Cu3O (space group P-31m, No. 162), at 6 GPa | vdW-DF-C09 | volume per atom: 10.3 Å^3/atom
PbBiO2Cl (space group Cmcm) | r²SCAN | volume per atom: 19.7 Å^3/atom; vs experiment: volume 19.49 Å³/atom (diffraction)
Re2GaC (space group R3m, No. 160) | HSE | volume per atom: 12.3 Å^3/atom
Co3Al2Ge2 (space group Immm, No. 71), +0.5% biaxial strain in the (100) plane | GGA-PBEsol | volume per atom: 12.7 Å^3/atom
IrCoCuAl (space group F-43m, No. 216) | SOGGA11 | volume per atom: 13.0 Å^3/atom
CuCo5 (space group P-62m, No. 189) | EAM (force field) | volume per atom: 11.2 Å^3/atom
Cs2Li2ZrSe4 (space group C222, No. 21) | vdW-DF2 | volume per atom: 34.3 Å^3/atom
Ga2AlP3 (space group I-4m2), at 1.5 GPa | r²SCAN | volume per atom: 20.0 Å^3/atom
NaAgAu2Se2 (space group C2/m) | GGA-PBEsol | volume per atom: 25.3 Å^3/atom
Mg2SbN (space group R-3m, No. 166) | DFT-LDA | volume per atom: 16.3 Å^3/atom
Au3Sn2In (space group P-6m2) | HSE | volume per atom: 22.8 Å^3/atom
calcium fluorobromide (space group F-43m, No. 216) | PBEsol+D3(BJ) | volume per atom: 21.1 Å^3/atom
CuNi3 (space group Fmmm) | MS0 | volume per atom: 10.6 Å^3/atom
AuInSe2 (space group R3m) | PET-MAD-S 1.6 (machine-learned potential) | volume per atom: 22.8 Å^3/atom
ZnBiI (space group Cmcm, No. 63) | r2SCAN+D3(BJ) | volume per atom: 35.8 Å^3/atom
AgSbTe (space group C2/c, No. 15) | PET-OMat-S (machine-learned potential) | volume per atom: 29.6 Å^3/atom
HfCu2 (space group P6/mmm, No. 191), +1.5% biaxial strain in the (0001) plane | HSEsol | volume per atom: 14.9 Å^3/atom
CsRb2As (space group Fm-3m, No. 225) | r²SCAN | volume per atom: 39.2 Å^3/atom
wakefieldite (yttrium orthovanadate) | SCAN+rVV10 | volume per atom: 13.2 Å^3/atom; vs experiment: volume 13.28 Å³/atom (diffraction)
ordered Mg0.4Cd0.6S (space group R3m, No. 160), +0.75% biaxial strain in the (0001) plane | AM05 | volume per atom: 24.6 Å^3/atom
ordered Cd0.25Zn0.75S (space group R3m, No. 160), at 3 GPa | HSE | volume per atom: 20.5 Å^3/atom
Fe3RuAl8 (space group Immm, No. 71) | DFT-LDA | volume per atom: 12.5 Å^3/atom
zinc-blende BP (space group F-43m) | GGA-PBEsol | volume per atom: 11.6 Å^3/atom; vs experiment: volume 11.68 Å³/atom (diffraction)
HfIrCu (space group Cmcm, No. 63), -1.6% biaxial strain in the (010) plane | r²SCAN | volume per atom: 15.9 Å^3/atom
wolframite-type gallium tantalate (space group P2/c, No. 13), +0.5% uniaxial strain along [100] | MACE-MPA-0 (machine-learned potential) | volume per atom: 11.0 Å^3/atom
CaCd2ZnS4 (space group R3m, No. 160) | HSE | volume per atom: 25.3 Å^3/atom
BaAl2PtSi (space group I4mm, No. 107) | r2SCAN+rVV10 | volume per atom: 20.8 Å^3/atom
LaZrPd2Sb2 (space group P-3m1, No. 164) | SevenNet-0 (machine-learned potential) | volume per atom: 23.2 Å^3/atom
V6PtGa (space group Pm-3, No. 200) | HISS+SOC | volume per atom: 13.2 Å^3/atom
In2AlSb3 (space group C2221, No. 20) | PET-OMat-S (machine-learned potential) | volume per atom: 34.2 Å^3/atom
LiAgC2 (space group P-6m2, No. 187) | GGA-PBEsol | volume per atom: 16.1 Å^3/atom
Si4CGe3 (space group Amm2, No. 38), at 12 GPa | GGA-PBEsol | volume per atom: 16.5 Å^3/atom